Simulation summary

Task: estimate the r2SCAN result for anti-La2O3-type magnesium nitride (-3% equibiaxial strain in (11-20)).
Answer: harmonic average of the effective mass of holes over crystal directions 0.504 m0, elastic strain energy 14.36 meV atom⁻¹ and mean in-plane stress σ_∥ (positive = tensile) -6.931 GPa

Q: What does PBEsol give for LiScHf2O6 (lithium scandium hafnium oxide) (R3, No. 146)?
A: The E_f is -3.40 eV atom⁻¹.

Q: What does MACE-MPA-0+D3(BJ) (machine-learned potential) give for chromium diarsenide (Pnn2, No. 34) (remark: doubtful: it relaxed to a cell whose proportions differ from the given one's by over 8%)?
A: The E_f is -0.14 eV atom⁻¹.

Task: estimate the HSE06 result for a sheet of Bi2O2ClBr (+1% biaxial strain in its plane).
Answer: calculated band gap E_g 3.39 eV

Task: estimate the HSE06 result for CrMoN2 (chromium molybdenum nitride) (P4/mmm, No. 123) (under 3 GPa) (remark: doubtful: the run may have ended in a false, metastable or unconverged electronic or spin state).
Answer: net magnetic moment μ 0.29 μB per atom

Q: What does PBEsol give for Sc4Sb2PSe (P4/mmm, No. 123)?
A: The cell volume per atom is 21.8 Å³ per atom.

Q: What does r2SCAN give for Rb2ZrClBr5 (I4mm)?
A: The strong-absorption onset (α = 10 μm⁻¹) is 3.452 eV, the 589 nm reflectivity is 11.29 %, the real part of the complex refractive index at 589 nm is 2.012, the extinction coefficient at 589 nm is 0.000, the real part of the complex refractive index at 193 nm is 1.952 and the extinction coefficient at 193 nm is 0.768.

Task: estimate the PBEsol result for Sc2S2Te (Immm, No. 71).
Answer: elastic-constant Debye temperature T_D 329.5 K

Q: What does mBEEF give for Ag2MgSiSe4 (I-42m, No. 121)?
A: The electron band mass is 0.19 m0.

Q: What does LDA+U give for CrInBF6 (P1, No. 1) (moments aligned in the same direction)?
A: The net magnetic moment μ is 0.44 μB per atom.

Q: What does r2SCAN give for MgSe2 (R-3m)?
A: The mass density is 4.083 g/cc, the mean nearest-neighbour (NN) spacing is 2.493 Å, the cell length a is 4.168 Å, the lattice constant c is 14.78 Å and the Se-site bond distance averaged over the first neighbor shell is 2.379 Å.

Task: estimate the EAM (force field) result for the Fe-Co-Pt compound FeCo3Pt3 (Cm, No. 8).
Answer: bulk elastic modulus 209 GPa

Q: What does PBEsol give for NaSbO3 (Cmcm) (-1% uniaxial strain along [010])?
A: The electron band mass is 0.48 m0.

Task: estimate the r2SCAN result for antifluorite magnesium germanide (Fm-3m, No. 225) (uniaxial strain ε = +2% along [001]).
Answer: strong-absorption onset (α = 10 μm⁻¹) 2.149 eV, 589 nm reflectivity 46.20 %, real part of the complex refractive index at 589 nm 5.222, extinction coefficient at 589 nm 0.333, real part of the complex refractive index at 193 nm 0.573 and extinction coefficient at 193 nm 2.212
Measurements on unstrained Mg2Ge (Fm-3m) find a refractive index of 3.73.

Task: estimate the HSE06 result for CaZnSi (calcium zinc silicide) (P-6m2, No. 187).
Answer: D(E) averaged from about 0.2 eV below to about 0.2 eV above E_F 0.315 states/eV per atom and mean Fermi speed 5.313 10⁵ m/s

Q: What does r2SCAN give for the Sr-Pt-Au-Al compound Sr2PtAuAl12 (I4/mmm, No. 139)?
A: The D(E) averaged from about 0.4 eV below to about 0.4 eV above E_F is 0.232 states/eV per atom.

Q: What does PBEsol give for ordered In0.25Al0.75P (P-4m2, No. 115)?
A: The harmonic average of the effective mass of holes over crystal directions is 0.309 m0.

Task: estimate the PBEsol result for PbZrO3 (P21/m).
Answer: cell volume per atom 13.7 Å³ per atom
Measurements on PbZrO3 (Pbam) find a volume of 14.25 Å³/atom (300 K, diffraction).

Task: estimate the r2SCAN result for La2Ir3RhGe4 (lanthanum iridium rhodium germanide) (P-4m2, No. 115) (under 10 GPa).
Answer: cell length a 4.214 Å, lattice constant c 9.968 Å, mass density 11.71 g/cc, mean nearest-neighbour (NN) spacing 2.592 Å, minimum first-shell coordination distance d_min of Ir 2.415 Å and maximum distance from Ir to its first-shell neighbors 2.468 Å

Q: What does r2SCAN give for PtSeO4 (Cmcm, No. 63) (under 5 GPa)?
A: The harmonic average of the effective mass of holes over crystal directions is 2.129 m0.

Q: What does PBEsol give for Hf5Co (Cmmm)?
A: The E_f is -0.08 eV atom⁻¹.

Q: What does r2SCAN give for tantalum pentoxide (Cmmm, No. 65) (under +1.8% shear between [001] and [100])?
A: The elastic strain energy is 0.941 meV atom⁻¹ and the shear stress τ is 1.216 GPa.

Task: estimate the SevenNet-l3i5 (machine-learned potential) result for WMoTa2Si2C6 (Cm, No. 8) (+1.2% equibiaxial strain in (001)).
Answer: cell volume per atom 13.0 Å³ per atom

Q: What does r²SCAN+D4 give for C20H16Br4InS8Se8 (P-1, No. 2) (under 2 GPa)?
A: The D(E) averaged from about 0.4 eV below to about 0.4 eV above E_F is 0.062 states/eV per atom.